In2PSb (R3m, No. 160), strained +4.5% in shear between [1-100] and [11-20]
functional: HSE
remark: doubtful: the step to a band edge, which was taken from another method's bands, may not hold here
calculated band gap: 0.00 eV

IrCoAl2 (P4/mmm, No. 123)
functional: GGA-PBE
net spin moment: 0.06 μB/atom

Cr (Im-3m, No. 229)
functional: PET-OMat-S (machine-learned potential)
B_0: 204 GPa
experimental value: bulk modulus 160 GPa (298 K)

CdHgSe2 (P3m1), -4.5% biaxial strain in the (11-20) plane
functional: GGA-PBEsol
remark: doubtful: the gap is so narrow that the bands may be crossed or inverted
calculated minimum direct band gap: 0.110 eV

Rb5Cl3Br2 (Immm, No. 71), (001) plane strained biaxially by -0.5%
functional: HSE06@PBE
calculated minimum direct band gap: 5.696 eV

ZnS (Fm-3m, No. 225), pressure: 12 GPa
functional: GGA-PBEsol
enthalpy difference with respect to the R3m structure: 42.34 meV atom⁻¹

PdSn (Pnma, No. 62), (010) plane strained biaxially by +1%
functional: GGA-PBEsol
longest Sn bond length in the first coordination shell: 2.807 Å
out-of-plane strain normal to (010): -1.584 %

Al2TaNbO8 (Cm, No. 8), (001) plane strained biaxially by +3.6%
functional: HSE06@PBE
calculated minimum direct band gap: 5.796 eV

SrAl4 (I4/mmm)
functional: RPBE
lowest zone-center optical phonon frequency (negative if imaginary): 57.55 cm-1

LiHgAs3O6 (R3)
functional: GGA-PBEsol
CBM effective mass: 0.84 m_0

Sb2Te3, freestanding sheet, uniaxially strained in-plane by +1%, normal to a shortest lattice vector
functional: GGA-PBE
calculated minimum direct band gap: 0.810 eV

Al2AsSb (R3m, No. 160), (11-20) plane strained biaxially by -2%
functional: CHGNet 0.3.0 (machine-learned potential)
cell volume per atom: 25.9 A^3/atom

Fe2SnPb (P-6m2)
functional: GGA-PBEsol
cell volume per atom: 18.0 A^3/atom

AlGa4As5 (R3m, No. 160)
functional: GGA-PBE
mass density: 4.767 g/cm^3
mean nearest-neighbour distance: 2.486 Å
cell parameter a: 4.063 Å
length of lattice vector c: 49.73 Å
mean Al-site bond distance (CN = 4): 2.483 Å

B2 YZn (Pm-3m)
functional: r²SCAN
mean density of states in a window of roughly ±0.2 eV centred on E_F: 0.902 states/eV per atom
average Fermi velocity: 3.854 10⁵ m/s
Hill shear modulus: 38.98 GPa
Young's modulus (Voigt–Reuss–Hill average): 97.71 GPa
elastic modulus C11: 101.5 GPa
elastic modulus C12: 48.28 GPa
experimental value: C11 94 GPa, C12 46.5 GPa (single crystal, single-crystal measurement)

YFe4As2 (P42/mnm, No. 136)
functional: GGA-PBE
cell parameter a: 7.255 Å
length of lattice vector c: 3.834 Å

Mn5Pt2Pd3 (P2/m)
functional: GGA-PBE
shortest Pt–X distance (X in the first shell): 2.699 Å
longest Pt bond length in the first coordination shell: 2.986 Å

Na2Fe5Bi (Cmcm)
functional: GGA-PBE
largest on-site spin moment: 2.630 μ_B

Ba2ZrTiO6 (P4/mmm), -0.8% biaxial strain in the (110) plane
functional: GGA-PBE
energy relative to the unstrained structure: 1.928 meV atom⁻¹
half-trace of the in-plane stress tensor (compression negative): -2.628 GPa

Ca2BiTaO6 (P21/c, No. 14), pressure: 4 GPa
functional: GGA-PBEsol
cell volume per atom: 13.3 A^3/atom

TiWO4 (Cmmm, No. 65)
functional: GGA-PBE
mean density of states in a window of roughly ±0.2 eV centred on E_F: 0.624 states/eV per atom

SnC3O8 (C2, No. 5)
functional: LDA
remark: doubtful: it includes the strain energy of another functional's geometry
formation energy per atom: -1.34 eV atom⁻¹

LiSbSe2 (Cm)
functional: r²SCAN
calculated minimum direct band gap: 0.352 eV

Eu2AgCuP2 (P-6m2, No. 187)
functional: SCAN
remark: doubtful
mean density of states in a window of roughly ±0.2 eV centred on E_F: 0.649 states/eV per atom
DOS spin polarization near E_F: 98.26 %

NaHgSb (P63/mmc, No. 194)
functional: GGA-PBE
remark: doubtful
elastic modulus C13: 6.31 GPa
elastic modulus C33: 17.94 GPa
elastic modulus C44: 3.82 GPa

alpha-Bi2SeO5 (Aem2, No. 39), +1% [001] uniaxial strain
functional: SevenNet-l3i5+D3(BJ) (machine-learned potential)
cell volume per atom: 16.0 A^3/atom
experimental value: unstrained Bi2SeO5 (Aem2): volume 15.91 Å³/atom (293 K, diffraction)

SnSe2, sheet, on the lattice of WSe2
functional: HSE
remark: doubtful: this k-mesh is coarse for a metal
WF: 4.16 eV

ZrTi2VC4 (Pmmm, No. 47), (001) plane strained biaxially by -3.6%
functional: GGA-PBE
calculated band gap: 0.00 eV

GaAlO3 (Cm, No. 8), (100) plane strained biaxially by -0.75%
functional: GGA-PBE
calculated band gap: 3.20 eV
experimental value: GaAlO3 (alloy, R-3c): band gap 6.45 eV (film, XPS energy-loss onset)

Mg4Ag3Au (Im-3m), -1.5% biaxial strain in the (001) plane
functional: MACE-MPA-0 (machine-learned potential)
cell volume per atom: 18.2 A^3/atom

TaNbCN (R3m, No. 160)
functional: GGA-PBEsol
formation energy per atom: -0.95 eV atom⁻¹

LuTaO4 (P-4m2, No. 115)
functional: GGA-PBEsol
reciprocal of the direction-averaged inverse hole effective mass: 1.404 m_0